monoclinic Li₂TaO₃ (C2/c, monoclinic) | SCAN+rVV10 (remark: doubtful: it includes the strain energy of another functional's geometry) | ΔE vs. C2/m order: 37.83 meV atom⁻¹
tetragonal Np₂Pt₂Tl (P4/mbm, tetragonal) | PBEsol (remark: not the ground state) | ΔHf: -0.18 eV/atom
KUCuS3 (Cmcm), +1.5% uniaxial strain along [001], other dimensions held | PBEsol+SOC | density of states within about 0.4 eV of the Fermi energy: 0.848 states/eV per atom | largest atomic spin magnetic moment: 1.637 Bohr magnetons | maximum magnitude of the site-projected orbital moment: 2.283 Bohr magnetons
orthorhombic Nb₂Rh (Fmmm, orthorhombic) | r2SCAN | ΔHf: -0.26 eV/atom
triclinic C₂₂H₁₂N₂O₂S (P1̄, triclinic), at 1 GPa | rVV10 | unit-cell edge length a: 6.900 Å | unit cell dimension b: 10.35 Å | c lattice constant: 10.48 Å | crystallographic density Dx: 1.678 g/cm^3 | average nearest-neighbour interatomic distance: 1.206 Å | distance from oxygen to the closest atom in its first coordination shell: 1.457 Å [experiment: C22H12N2O2S (P-1): a = 7.175, b = 10.612, c = 10.682 Å (173.1 K, X-ray diffraction, on the paper's own axes)]
monoclinic Cu₂In₃Si₂ (C2/m, monoclinic) | HSE12 (remark: doubtful: it relaxed to a cell whose proportions differ from the given one's by over 8%) | theoretical bandgap energy: 0.00 eV
monoclinic PbBr₄ (C2/c, monoclinic), at 8 GPa | r2SCAN | harmonic average of the effective mass of holes over crystal directions: 0.453 m0
orthorhombic NaB₆C (Amm2, orthorhombic), +2% biaxial strain in the (001) plane | HSE06 | theoretical direct gap Eg,dir: 2.497 eV | harmonic average of the effective mass of holes over crystal directions: 0.423 m0 | energy relative to the unstrained structure: 8.956 meV atom⁻¹ | average of the two in-plane principal stresses (tension taken as positive): 8.857 GPa
monoclinic YInTa₂O₈ (P2, monoclinic) | r2SCAN | crystallographic density Dx: 7.682 g/cm^3 | average nearest-neighbour interatomic distance: 1.972 Å | unit-cell edge length a: 4.992 Å | unit cell dimension b: 5.765 Å | c lattice constant: 5.216 Å | β (conventional cell): 92.70 degrees
monoclinic Ta₃Cu₂Al₄ (C2/m, monoclinic) | PET-OMAD-S (machine-learned potential) | polycrystalline shear modulus in the Voigt-Reuss-Hill approximation: 75.32 GPa | isotropic Young's modulus in the Voigt–Reuss–Hill (VRH) scheme: 194.1 GPa | Poisson's ratio from the Hill-averaged bulk and shear moduli: 0.288 | isotropic aggregate VP: 5.151 km/s | polycrystalline shear wave velocity: 2.809 km/s | Debye temperature ΘD from the average sound velocity: 377.9 K
orthorhombic W₃TaB₄ (Amm2, orthorhombic), +3% biaxial strain in the (100) plane | PBEsol | density of states within about 0.2 eV of the Fermi energy: 0.351 states/eV per atom | energy relative to the unstrained structure: 34.71 meV atom⁻¹ | average of the two in-plane principal stresses (tension taken as positive): 16.68 GPa
monoclinic RbAg₃S₂ (C2/m, monoclinic) | r2SCAN | harmonic average of the effective mass of holes over crystal directions: 0.786 m0